Computed values

HSE run on Be2Si2AsP3 (space group C2) finished: computed energy band gap = 1.6 eV
a calculation of effective masses (r²SCAN on HSE06+D3's structure, without spin-orbit coupling) run on wurtzite-stannite Cu2CdGeS4 (space group Pmn2_1) finished: energy separation between the highest and second-highest valence bands at the VBM k-point = 0.10 eV
r²SCAN run on Y5Ir2O12 (yttrium iridium oxide) (space group C2/m) finished: maximum local moment m_max = 0.62 Bohr magnetons, μ_0M_s = 0.00 T, energy by which FM order is favored over the best competing order = -3 meV per magnetic atom
OFR2 run on FeCoGa2 intermetallic (space group P4/mmm) finished: maximum local moment m_max = 0.53 Bohr magnetons, μ_0M_s = 0.06 T, spin polarization ratio at the Fermi energy (absolute value) = 56 %
HSE run on Y3O4Br (space group Cmcm) finished: computed minimum direct band gap = 5.77 eV, computed band gap including spin-orbit coupling = 5.77 eV
r²SCAN+rVV10 run on YBi15O24 (yttrium bismuth oxide) (space group Pm) finished: crystallographic density D_x = 9.08 g/cm^3, decomposition energy ΔE_d (compound minus competing phases) = 37 meV atom⁻¹, atomization energy per atom = 4.25 eV atom⁻¹
r²SCAN run on Gd3AlO6 (gadolinium aluminum oxide) (space group Cmc2_1) (remark: the magnetic order is undecided) finished: net spin moment = 0.0 μ_B/atom
r²SCAN run on Na2Sn(SeO4)2 (space group R-3m) finished: r2SCAN electronic dielectric constant = 3.34
r²SCAN run on HfFe4Al8 (space group I4/mmm) finished: bulk modulus K = 132 GPa
r²SCAN run on Ba6TiNb4O18 (barium titanium niobium oxide) (space group R-3m), no spin finished: atomic volume = 14 Å³/atom
r²SCAN run on Zr4AlN2 (zirconium aluminum nitride) (space group P6_3/mmc), (20-21)-oriented surface finished: work function = 3.6 eV
HSE run on AgZn2InTe4 (silver zinc indium telluride) (space group I-42m) finished: computed minimum direct band gap = 1.47 eV, computed band gap including spin-orbit coupling = 1.19 eV, crystallographic density D_x = 5.69 g/cm^3, decomposition energy ΔE_d (compound minus competing phases) = 9 meV atom⁻¹
r²SCAN+rVV10 run on Sr2CuSi (strontium copper silicide) (space group R3m) finished: formation energy = -0.3 eV atom⁻¹
r²SCAN+rVV10 run on MgGa2Te4 (magnesium gallium telluride) (space group I-4), neutral Ga-site vacancy finished: vacancy-induced change in total magnetic moment = 1 Bohr magnetons
HSE run on BiSiTe3 (space group R-3) finished: computed energy band gap = 1.2 eV [experiment: band gap = 0.25 eV (infrared absorption edge)]
r²SCAN run on CaBi2S2F4 (space group I4/mmm) finished: formation energy = -2.3 eV atom⁻¹
r²SCAN run on Pt5PbSi (space group P4/mmm), (112) surface finished: work function = 5.0 eV
r²SCAN, quasi-harmonic to first order run on HfNbO4 (hafnium niobium oxide) (space group I4_1md) finished: r2SCAN-calculated average linear thermal expansivity at T = 300 K = 0.1 ppm/°C, mean linear CTE (300–1000 K, r2SCAN) = 0.5 ppm/°C, r2SCAN Grüneisen parameter γ at 300 K = 0.04, thermal pressure coefficient αK_T at 300 K calculated with r²SCAN = 0.10 MPa/K
r²SCAN run on Cr5B6 (space group Cmmm) finished: shear modulus G = 218 GPa, elastic modulus = 509 GPa
G0W0 with the Bethe-Salpeter equation (from r²SCAN) run on SrTe3O8 (space group P4_2/m) finished: computed optical band gap (G0W0-BSE) = 3.93 eV, lowest direct exciton energy (G0W0+BSE) = 3.98 eV, computed electron–hole binding energy counted in the optical gap E_opt = 0.42 eV
r²SCAN+rVV10 run on Bi2O2(SO4) (space group Pnma) finished: formation energy = -1.5 eV atom⁻¹
r²SCAN+D4 run on NbSeS (space group Pnma) finished: atomic volume = 21 Å³/atom
HSE run on Ag2CdSiTe3Se (space group Cm) finished: computed minimum direct band gap = 1.14 eV
a fit to the RPA's screening (on r²SCAN's bands) run on SrAu2O4 (strontium gold oxide) (space group I4_1/a) finished: screening parameter μ = 1.38 Å⁻¹